Calculations on Cu2HgGeSe2Te2 (C2) with r2SCAN yield a lattice constant a of 12.91 Å, a lattice constant b of 5.997 Å, a lattice constant c of 5.985 Å, a density of 6.525 g/cm³, a mean distance to the nearest neighbour of 2.493 Å and a β of the conventional cell of 116.7 °. Calculations on PtGeS (Pca2₁) with r2SCAN yield a lattice constant a of 5.896 Å, a lattice constant b of 5.936 Å, a lattice constant c of 5.868 Å, a density of 9.696 g/cm³ and a mean distance to the nearest neighbour of 2.370 Å. Calculations on Mg₂Si (magnesium silicide) (Pnma) with r2SCAN yield a lattice constant a of 6.995 Å, a lattice constant b of 4.182 Å, a lattice constant c of 7.980 Å, a density of 2.182 g/cm³, a mean distance to the nearest neighbour of 2.681 Å and a shortest distance from Si to its first shell of neighbours of 2.630 Å. Experimentally, Mg2Si (fluorite, Fm-3m) has a density of 1.94 g/cm³ (293 K). Calculations on ordered PdTe₀.₅Se₀.₅S (P1) (-1% biaxial strain parallel to (001)) with r2SCAN yield a lattice constant a of 8.107 Å, a lattice constant b of 8.110 Å, a lattice constant c of 10.12 Å, a density of 5.820 g/cm³, a mean distance to the nearest neighbour of 2.326 Å and a shortest distance from Te to its first shell of neighbours of 2.429 Å. With r2SCAN+D3(BJ), we obtain for C4H6N4O3S2 (P-1) (at 6 GPa) a lattice constant a of 4.941 Å, a lattice constant b of 8.251 Å, a lattice constant c of 8.548 Å, a density of 2.258 g/cm³, a mean distance to the nearest neighbour of 1.223 Å and a shortest distance from O to its first shell of neighbours of 1.234 Å. As measured, C4H6N4O3S2 (P-1) has a = 5.282, b = 8.929, c = 9.352 Å (single crystal, 100 K, single-crystal X-ray diffraction, on the paper's own axes). Calculations on Mo₃NbSe₆Te₂ (P3m1) (-0.8% biaxial strain parallel to (0001)) with r2SCAN+D3(BJ) yield a lattice constant a of 3.371 Å, a lattice constant c of 26.50 Å, a density of 7.068 g/cm³, a mean distance to the nearest neighbour of 2.573 Å, a shortest distance from Mo to its first shell of neighbours of 2.528 Å and a longest distance from Mo to its first shell of neighbours of 2.703 Å. Calculations on Ni₅Lu (P6/mmm) with PBEsol yield a lattice constant a of 4.760 Å, a lattice constant c of 3.896 Å, a density of 10.17 g/cm³, a mean distance to the nearest neighbour of 2.443 Å, a shortest distance from Lu to its first shell of neighbours of 2.748 Å and a longest distance from Lu to its first shell of neighbours of 3.076 Å. In experiments on Ni5Lu (P6/mmm), a = 4.832 Å. With r2SCAN, we obtain for SnPt₁₄Mn (P4/mmm) (remark: doubtful: the k-mesh, or the interpolation on it, may be too coarse) a lattice constant a of 5.569 Å and a lattice constant c of 7.981 Å. Calculations on Ta2TiSiC4 (P3m1) with r2SCAN yield a lattice constant a of 3.324 Å, a lattice constant c of 10.77 Å, a density of 7.831 g/cm³, a mean distance to the nearest neighbour of 1.997 Å, a shortest distance from Si to its first shell of neighbours of 1.899 Å and a longest distance from Si to its first shell of neighbours of 1.979 Å. With PBEsol, we obtain for full-Heusler SnCo₂Mn a lattice constant a of 5.901 Å, a density of 9.425 g/cm³, a mean distance to the nearest neighbour of 2.555 Å, a shortest distance from Co to its first shell of neighbours of 2.555 Å and a longest distance from Co to its first shell of neighbours of 2.555 Å. Experiment gives it a = 6 Å (L2_1 Heusler, bulk). With HSE06, we obtain for Ba4Bi2S (I4/mmm) (at 1.5 GPa) a lattice constant a of 5.734 Å, a lattice constant c of 18.15 Å, a density of 5.562 g/cm³, a mean distance to the nearest neighbour of 3.132 Å, a shortest distance from Bi to its first shell of neighbours of 3.440 Å and a longest distance from Bi to its first shell of neighbours of 4.135 Å. With r2SCAN+D3(BJ), we obtain for C₂₆H₁₂Br₄FeO₂S₁₂ (C2/c) (-1% biaxial strain parallel to (001)) a lattice constant a of 39.17 Å, a lattice constant b of 6.841 Å, a lattice constant c of 13.12 Å, a density of 2.177 g/cm³, a mean distance to the nearest neighbour of 1.402 Å and a shortest distance from H to its first shell of neighbours of 1.079 Å. Measurements on C26H12Br4FeO2S12 (C2/c) find a = 39.69, b = 7.01, c = 13.14 Å (296.1 K, X-ray diffraction, on the paper's own axes). With HSE06, we obtain for wurtzite cadmium sulphide (P6₃mc) (under uniaxial strain of +1% in the [11̄00] direction) a lattice constant a of 4.199 Å, a lattice constant c of 6.763 Å, a density of 4.679 g/cm³, a mean distance to the nearest neighbour of 2.552 Å, a shortest distance from S to its first shell of neighbours of 2.552 Å and a longest distance from S to its first shell of neighbours of 2.557 Å. Experiment gives unstrained CdS (hexagonal, P63mc) a density of 4.82 g/cm³ (298 K). Experiment gives unstrained CdS (wurtzite, P63mc) a = 4.137 Å (300 K). Calculations on InZnEu (Imm2) (-0.8% biaxial strain parallel to (001)) with PBEsol yield a lattice constant a of 4.703 Å, a lattice constant b of 7.438 Å, a lattice constant c of 8.091 Å, a density of 7.795 g/cm³, a mean distance to the nearest neighbour of 2.891 Å and a shortest distance from In to its first shell of neighbours of 2.726 Å. Calculations on ordered ScTe₀.₅Se₀.₅ (P4/mmm) with r2SCAN yield a lattice constant a of 4.032 Å, a lattice constant c of 5.701 Å, a density of 5.313 g/cm³ and a mean distance to the nearest neighbour of 2.850 Å. Calculations on chalcopyrite CdGeAs2 (I-42d) (at 1 GPa) with r2SCAN yield a lattice constant a of 5.956 Å, a lattice constant c of 11.24 Å, a density of 5.580 g/cm³, a mean distance to the nearest neighbour of 2.485 Å, a shortest distance from Ge to its first shell of neighbours of 2.435 Å and a longest distance from Ge to its first shell of neighbours of 2.435 Å. In experiments on CdGeAs2 (chalcopyrite, I-42d) at ambient pressure, a = 5.942 Å (X-ray diffraction) and the density is 5.6 g/cm³ (298 K, crystalline). With r2SCAN+rVV10, we obtain for PtSnTiS₆ (P3m1) (+0.8% biaxial strain parallel to (0001)) a lattice constant a of 3.575 Å, a lattice constant c of 16.83 Å, a density of 4.939 g/cm³, a mean distance to the nearest neighbour of 2.468 Å, a shortest distance from S to its first shell of neighbours of 2.395 Å and a longest distance from S to its first shell of neighbours of 2.549 Å. With r2SCAN, we obtain for CrAlZr₆O₂ (Amm2) (at a pressure of 4 GPa) a lattice constant a of 8.762 Å, a lattice constant b of 3.323 Å, a lattice constant c of 11.29 Å, a density of 6.651 g/cm³, a mean distance to the nearest neighbour of 2.375 Å and a shortest distance from Zr to its first shell of neighbours of 2.260 Å. With PBEsol, we obtain for Ga₄Co₂Fe (I4/mmm) (-2.4% biaxial strain parallel to (001)) a lattice constant a of 5.469 Å, a lattice constant c of 5.878 Å, a density of 8.551 g/cm³, a mean distance to the nearest neighbour of 2.429 Å, a shortest distance from Ga to its first shell of neighbours of 2.429 Å and a longest distance from Ga to its first shell of neighbours of 2.429 Å. With r2SCAN, we obtain for ordered BaMgAl₀.₂₅Ga₀.₇₅ (I4mm) (under uniaxial strain of -0.75% in the [110] direction) a lattice constant a of 6.820 Å, a lattice constant c of 15.91 Å, a density of 3.962 g/cm³, a mean distance to the nearest neighbour of 3.100 Å, a shortest distance from Mg to its first shell of neighbours of 2.852 Å and a longest distance from Mg to its first shell of neighbours of 2.911 Å. Calculations on Al₄AgCo₃ (P4/mmm) (at a pressure of 3 GPa) with r2SCAN yield a lattice constant a of 2.799 Å, a lattice constant c of 12.53 Å, a density of 6.642 g/cm³, a mean distance to the nearest neighbour of 2.474 Å, a shortest distance from Co to its first shell of neighbours of 2.422 Å and a longest distance from Co to its first shell of neighbours of 2.449 Å. With r2SCAN, we obtain for Al₄CuPt₂ (R3̄m) a lattice constant a of 4.222 Å, a lattice constant c of 20.55 Å, a density of 8.821 g/cm³ and a mean distance to the nearest neighbour of 2.541 Å. Calculations on Ni₅Fe₂Mn (Cmmm) with PBEsol yield a lattice constant a of 4.964 Å, a lattice constant b of 6.989 Å, a lattice constant c of 4.980 Å, a density of 8.845 g/cm³ and a mean distance to the nearest neighbour of 2.470 Å. Calculations on Mo2IrCo5 (Amm2) with r2SCAN yield a lattice constant a of 4.169 Å, a lattice constant b of 5.190 Å, a lattice constant c of 8.896 Å, a density of 11.71 g/cm³, a mean distance to the nearest neighbour of 2.510 Å and a shortest distance from Mo to its first shell of neighbours of 2.480 Å. Calculations on Nb₅CN₄ (R3̄m) with r2SCAN yield a lattice constant a of 3.137 Å, a lattice constant c of 38.27 Å, a density of 8.136 g/cm³, a mean distance to the nearest neighbour of 2.196 Å, a shortest distance from Nb to its first shell of neighbours of 2.177 Å and a longest distance from Nb to its first shell of neighbours of 2.283 Å. Calculations on BeCdHgS3 (P3m1) with r2SCAN yield a lattice constant a of 3.906 Å, a lattice constant c of 9.881 Å, a density of 5.318 g/cm³ and a mean distance to the nearest neighbour of 2.316 Å. Calculations on CdPb₃Se₂Te₂ (R3̄m) with r2SCAN yield a lattice constant a of 4.405 Å, a lattice constant c of 43.20 Å, a density of 7.872 g/cm³, a mean distance to the nearest neighbour of 3.084 Å, a shortest distance from Pb to its first shell of neighbours of 3.098 Å and a longest distance from Pb to its first shell of neighbours of 3.225 Å. Calculations on HfTi₂CrN₄ (Cmmm) (under uniaxial strain of +1% in the [010] direction) with PBEsol yield a lattice constant a of 5.911 Å, a lattice constant b of 8.563 Å, a lattice constant c of 3.042 Å, a density of 8.244 g/cm³, a mean distance to the nearest neighbour of 2.104 Å and a shortest distance from Ti to its first shell of neighbours of 2.121 Å. With HSE06, we obtain for ordered In₀.₁₂₅Ga₀.₃₇₅Al₀.₅As (C2) (at a pressure of 3 GPa) a lattice constant a of 11.31 Å, a lattice constant b of 11.32 Å, a lattice constant c of 7.998 Å, a density of 4.726 g/cm³, a mean distance to the nearest neighbour of 2.436 Å and a shortest distance from Ga to its first shell of neighbours of 2.424 Å. With HSE06, we obtain for ordered Cs₂CaCl₂I₀.₅Br₁.₅ (Amm2) (under uniaxial strain of -1% in the [010] direction) a lattice constant a of 7.747 Å, a lattice constant b of 7.643 Å, a lattice constant c of 18.59 Å, a density of 3.379 g/cm³, a mean distance to the nearest neighbour of 3.078 Å and a shortest distance from Cl to its first shell of neighbours of 2.717 Å. Calculations on FeS2I (C2/m) with PBEsol yield a lattice constant a of 6.013 Å, a lattice constant b of 3.477 Å, a lattice constant c of 7.695 Å, a density of 5.287 g/cm³, a mean distance to the nearest neighbour of 2.362 Å and a β of the conventional cell of 105.5 °. Calculations on hexagonal Mn₅Ge₃ (P6₃/mcm) (-1.2% biaxial strain parallel to (0001)) with PBEsol yield a lattice constant a of 6.939 Å, a lattice constant c of 4.905 Å, a density of 8.000 g/cm³, a mean distance to the nearest neighbour of 2.408 Å, a shortest distance from Mn to its first shell of neighbours of 2.394 Å and a longest distance from Mn to its first shell of neighbours of 2.976 Å. Experimentally, unstrained Mn5Ge3 (P63/mcm) has a = 7.17, c = 5.04 Å (polycrystal).